compound & space group & system & experiment & theory & remark & volume [Å³ per atom] \\
\hline
Co$_{4}$MoNb$_{5}$ & P4/mmm & - & - & r²SCAN & doubtful: a missing or small moment may come from starting with too little spin, or none & 14.6 \\
ordered Ga$_{0.2}$Al$_{0.8}$P$_{0.8}$Sb$_{0.2}$ & R3m & - & - & r²SCAN & - & 22.1 \\
SiSe$_{2}$ & P$\bar{3}$m1 & ε$_{biax}$ = +0.75% in the (0001) plane & unstrained SiSe2 (Ibam): volume = 28.25 Å³/atom (diffraction) & r²SCAN+rVV10 & - & 21.9 \\
Al$_{3}$Rh & P6$_{3}$/mmc & - & - & HSE & - & 15.1 \\